Calculated properties

Within mBEEF, Al2 Ir3 Mn1 [P-3m1, #164] is found to have a calculated band gap of 0.00 eV.

Within HSEsol, C18H14O2S2 [P-1, #2] (pressure: 2 GPa) is found to have a calculated band gap of 1.11 eV.

Ba1 Fe4 O7 [P6_3/m, #176] (ε_[1-100] = +0.75%, uniaxial) was studied in HSE12 (remark: not the ground state), where its calculated band gap equals 3.31 eV.

Ag2 Cu4 In2 Pd1 [C2/m, #12] was studied in hybrid DFT (HSE06) (remark: doubtful: it relaxed to a cell whose proportions differ from the given one's by over 8%), where its calculated band gap equals 0.00 eV.

Within sX-LDA, In1 S1 Sc2 [P6_3/mmc, #194] is found to have a calculated band gap of 0.00 eV.

Ba1 Mo1 Se3 [P6_3/mmc, #194] (pressure: 1 GPa) was studied in hybrid DFT (HSE06), where its calculated band gap equals 0.00 eV.

Cu1 In1 S2 [R-3m, #166] was studied in B1WC, where its calculated band gap equals 2.07 eV. As measured, Cu1 In1 S2 (chalcopyrite, I-42d) has a band gap of 1.5 eV (298 K).

Within DFT (LDA), sodium iron trifluoride [Cmcm, #63] is found to have a calculated band gap of 0.00 eV.

Ti5In2 [C2/m] (-3% uniaxial strain along [001], other dimensions held) was studied in DFT-PBEsol, where its calculated band gap equals 0.00 eV.

Within DD-r2SCANH+SOC, barium fluoride [P4/nmm, #129] (-1.5% strain along [110], no Poisson relaxation) is found to have a calculated band gap of 11.22 eV. When unstrained BaF2 (Fm-3m) is measured, the band gap is 10.59 eV.

Within hybrid DFT (HSE06), C6 Si3 Ta2 Ti1 [P3m1, #156] (biaxially strained by +2% in the (11-20) plane) is found to have a calculated band gap of 0.00 eV.

Cu3 Ti2 [I4/mmm, #139] was studied in vdW-DF-C09, where its calculated band gap equals 0.00 eV.

Within LAK, ordered MgAl1.5Ga0.5Te4 [C2, #5] is found to have a calculated band gap of 2.17 eV.

Within DFT (r2SCAN), Li1 Na1 Ra1 Se4 Sn1 [I-4, #82] (biaxially strained by -2.4% in the (001) plane) is found to have a calculated band gap of 2.42 eV.

Within BEEF-vdW, Co3 Ge1 Ti2 [P6_3/mmc, #194] (same cell size and shape as Hf2Co3Ge) is found to have a calculated band gap of 0.00 eV.

C6H6S6 [P2_1/c, #14] (ε_[010] = +0.8%, uniaxial) was studied in vdW-DF3-opt1, where its calculated band gap equals 2.34 eV.

Within B3PW91, ordered BaLaCuSe1.5S1.5 [Pm, #6] is found to have a calculated band gap of 2.14 eV.

Within hybrid DFT (HSE06), AgAlZrSe4 [I-4] is found to have a calculated band gap of 2.44 eV.

Within r2SCAN+D3(BJ), carbon dioxide [Pa-3, #205] is found to have a calculated band gap of 7.49 eV.

Within DFT (LDA), Ag1 B1 C4 N3 P1 [R3m, #160] is found to have a calculated band gap of 3.78 eV.

Pb6 S5 Se1 [C2/m, #12] (+1.6% strain along [100], no Poisson relaxation) was studied in M06-SX, where its calculated band gap equals 0.89 eV.

Mn2AlB2 MAB phase [Cmmm] (-1% uniaxial strain along [001]) was studied in hybrid DFT (HSE06), where its calculated band gap equals 0.00 eV. In the lab, unstrained Mn2AlB2 (Cmmm) shows a band gap of 0 eV (metallic, no gap).

Within hybrid DFT (HSE06), Zn2SeS [P-4m2] is found to have a calculated band gap of 2.68 eV.

MnFe [P6mm] was studied in EV93, where its calculated band gap equals 0.00 eV.